First-principles data

Calculations on ordered W0.25Mo0.75N (space group P2/m) (-0.5% uniaxial strain along [010]) with PBEsol yield a cell length a of 4.911 Å, a cell parameter along the b axis of 2.821 Å, a unit-cell edge length c of 5.670 Å, a calculated density of 11.15 g/cm3, a mean NN distance of 2.158 Å and a shortest W nearest-neighbour distance of 2.155 Å.
With r2SCAN, we obtain for tetragonal RhTi (+1.2% biaxial strain in the (001) plane) a cell length a of 2.976 Å, a unit-cell edge length c of 3.357 Å, a calculated density of 8.419 g/cm3, a mean NN distance of 2.692 Å, a shortest Rh nearest-neighbour distance of 2.692 Å and a largest Rh–ligand distance in the first coordination shell of 2.976 Å. In the lab, unstrained RhTi (CuAu type, P4/mmm) shows a = 4.173 Å. In the lab, unstrained RhTi (phase not stated) shows a density of 8.31 g/cm³.
With PBE+U, we obtain for CrLuCaO4 (space group Cmcm) a cell length a of 5.365 Å, a cell parameter along the b axis of 11.62 Å and a unit-cell edge length c of 5.420 Å.
Calculations on Nb3Zr2N5 (space group R-3m) (at 1.5 GPa) with r2SCAN yield a cell length a of 3.171 Å, a unit-cell edge length c of 38.50 Å, a calculated density of 7.891 g/cm3, a mean NN distance of 2.226 Å, a shortest N nearest-neighbour distance of 2.203 Å and a largest N–ligand distance in the first coordination shell of 2.273 Å.
Calculations on MgGeO2 (space group C2/m) with rev-vdW-DF2 yield a cell length a of 4.325 Å, a cell parameter along the b axis of 4.233 Å, a unit-cell edge length c of 10.66 Å, a calculated density of 4.388 g/cm3, a mean NN distance of 2.043 Å and a conventional unit cell angle β of 91.88 degrees.
Calculations on Si2CGe (space group Pmn2_1) with PBEsol yield a cell length a of 3.379 Å, a cell parameter along the b axis of 7.148 Å, a unit-cell edge length c of 4.867 Å, a calculated density of 3.978 g/cm3 and a mean NN distance of 2.016 Å.
Calculations on CaCO3 (space group Pnma) with PBE yield a cell length a of 6.668 Å, a cell parameter along the b axis of 8.522 Å, a unit-cell edge length c of 4.543 Å, a calculated density of 2.575 g/cm3 and a mean NN distance of 1.515 Å. When it is measured, a = 7.15, b = 8.48, c = 4.13 Å (diffraction, on the paper's own axes) and the density is 2.9 g/cm³ (aragonite, specific gravity, rounded).
With PBE, we obtain for CrFeNi2 (space group Pmmm) (+0.8% biaxial strain in the (001) plane) a cell length a of 2.534 Å, a cell parameter along the b axis of 3.665 Å, a unit-cell edge length c of 4.947 Å, a calculated density of 8.142 g/cm3, a mean NN distance of 2.470 Å and a shortest Ni nearest-neighbour distance of 2.466 Å.